Simulation summary

trigonal K3Ba2N (No. 164) by r2SCAN meta-GGA → minimum plasma energy over polarizations 0.59 eV, intermediate-to-maximum principal plasma frequency ratio 1, solar absorptance of a flat surface 48 %, daylight transmittance at a film thickness of 10 nm 81 %, negative of the ratio of the real to the imaginary part of the permittivity at 633 nm 0.53, power reflection coefficient at 633 nm 36 %
tetragonal PtZn4 (No. 87) by r2SCAN meta-GGA → lowest principal resistivity ρ_min at 300 K (phonon scattering only) 10.27 μΩ·cm
tetragonal ScCuAl4 (No. 123) by r2SCAN meta-GGA → intrinsic resistivity at 300 K 10.2 μΩ·cm
monoclinic Tl2AgAl3Si3O12 (No. 9), temperature: 300 by r2SCAN meta-GGA → largest principal value of the lattice thermal conductivity tensor at 300 K calculated with the r²SCAN functional 1.12 W m⁻¹ K⁻¹, mean κ_lat at 300 K with no phonon–isotope scattering (r2SCAN phonon BTE) 1.05 W m⁻¹ K⁻¹, relative weight of four-phonon processes in the scattering of heat-conducting phonons at 300 K (r2SCAN Boltzmann transport) 25.7 %, cutoff MFP giving half of the total lattice thermal conductivity at 300 K by the BTE with the r2SCAN meta-GGA 2.2 nm, lattice contribution to the thermal conductivity along a at 300 K (Boltzmann transport, r2SCAN functional) 1.00 W m⁻¹ K⁻¹, lattice thermal cond. κ_latt ∥ b (T = 300 K, r2SCAN, Boltzmann eq.) 1.05 W m⁻¹ K⁻¹
Be12BC5 (P-3m1) by r2SCAN meta-GGA → E_form -0.21 eV/atom
orthorhombic Mg2MnAu3Sb3 (No. 44), double counting: fixed, bands: r2scan, kelvin: 600 by r2SCAN+DMFT at 600 K with a fixed double counting, paramagnetic, with an assumed rate for phonons (remark: sensitive to the assumed scattering) → DMFT Seebeck coefficient at 600 K 75 uV/K
cubic AlSn6O8 (No. 216) by r2SCAN meta-GGA (remark: the magnetic order is undecided) → net spin moment 0.07 μB per atom
AgSi2P3 (Cmc21), (110) surface by r2SCAN meta-GGA → ionisation energy 5.59 eV
SrHfO3 (Pnma) by r2SCAN meta-GGA → r2SCAN electronic dielectric constant 4.08
orthorhombic W2Re4B3 (No. 46) by r2SCAN+rVV10, with independent particles → film extinction coefficient at 248 nm 2.60, film refractive index at 248 nm 2.70
Ba4HgAl6O14 (I-42m) by r2SCAN meta-GGA → average volume per atom 17.7 Å^3/atom
trigonal InGeS (No. 164) by r2SCAN+rVV10 → net spin moment 0.00 μB per atom
hexagonal Ni5Sb4Se (No. 194) by r2SCAN meta-GGA → E_form -0.23 eV/atom
MnCu (P4/nmm) by r2SCAN meta-GGA → bulk modulus K 114 GPa
orthorhombic Ta3V5N10 (No. 63) by r2SCAN meta-GGA → bulk modulus K 283 GPa
tetragonal Mg3CdTe4 (No. 115) by DD-r2SCANH with spin-orbit coupling → calculated VBM–CBM gap 3.14 eV [measured: Mg3CdTe4 (alloy, F-43m): band gap 2.8 eV (film)]
trigonal GaGeAs2 (No. 164) by r2SCAN+rVV10 → net spin moment 0.00 μB per atom
orthorhombic ThNiSn (No. 62) by Boltzmann equation in r2SCAN → wave-like tunneling fraction of the lattice thermal conductivity at 300 K from the Boltzmann transport equation with r2SCAN 13.45 %, average relative linewidth ⟨Γ/ω⟩ at 300 K from the r2SCAN phonon Boltzmann equation 4.64 %
wollastonite (CaSiO3) (No. 2) by r2SCAN meta-GGA → lattice contribution to the thermal conductivity along a at 600 K (Boltzmann transport, r2SCAN functional) 2.43 W m⁻¹ K⁻¹, lattice thermal cond. κ_latt ∥ b (T = 600 K, r2SCAN, Boltzmann eq.) 3.52 W m⁻¹ K⁻¹, c-axis lattice thermal conductivity at 600 K from the Boltzmann transport equation with r2SCAN 2.16 W m⁻¹ K⁻¹, cutoff MFP giving half of the total lattice thermal conductivity at 600 K by the BTE with the r2SCAN meta-GGA 14.6 nm, mean κ_lat at 600 K with no phonon–isotope scattering (r2SCAN phonon BTE) 2.70 W m⁻¹ K⁻¹, relative weight of four-phonon processes in the scattering of heat-conducting phonons at 600 K (r2SCAN Boltzmann transport) 16.0 %
trigonal BiRh3S6 (No. 163) by r2SCAN meta-GGA → net spin moment 0.00 μB per atom
rhombohedral Al2B3 (No. 166), spin-orbit: if heavy by r2SCAN meta-GGA → α²F-weighted log-average phonon energy from r2SCAN, including any correction for SOC 38.6 meV, r2SCAN London penetration depth λL in the clean limit, including any SOC correction 29 nm, clean-limit coherence length (r2SCAN, with any SOC correction) 265 nm, superconducting gap variation across the Fermi surface (r2SCAN, SOC-corrected where applicable) 84 %, λ⟨ω²⟩ (r2SCAN, with any SOC correction) 1432 meV²
orthorhombic FeSb2(001) (No. 58) by r2SCAN meta-GGA → workfunction 4.28 eV
hexagonal CoPd2Ag (No. 187) by r2SCAN meta-GGA → net spin moment 0.65 μB per atom
rhombohedral PrAuO2 (No. 166) by r2SCAN+rVV10 → E_form -2.26 eV/atom